fluorite-type SiO2 in Fm-3m
functional: r2SCAN
average volume per atom: 7.8 Å3/atom
experiment: SiO2 (P3221): volume 12.57 Å³/atom (diffraction)

rocksalt LaTe
functional: LDA
average volume per atom: 31.9 Å3/atom
experiment: volume 33.32 Å³/atom (diffraction)

PdNiGeSi in Pm, uniaxially strained by +2.4% along [100]
functional: r2SCAN
average volume per atom: 14.0 Å3/atom

LiCu2 in P6/mmm
functional: r2SCAN
average volume per atom: 12.4 Å3/atom

TiCu in P-6m2
functional: EAM (force field)
remark: doubtful: it relaxed to a cell whose proportions differ from the given one's by over 8%
average volume per atom: 15.1 Å3/atom
experiment: TiCu (P4/mmm): volume 14.08 Å³/atom (diffraction)

In5AlSb6 in Cm
functional: r2SCAN
average volume per atom: 34.2 Å3/atom

In2PCl in R3m
functional: PBE+D3(BJ)
average volume per atom: 30.7 Å3/atom

ordered HfSn0.25Ge0.25Si0.5O4 in P-4m2, under biaxial strain of +0.75% in the (001) plane
functional: PBE
average volume per atom: 11.9 Å3/atom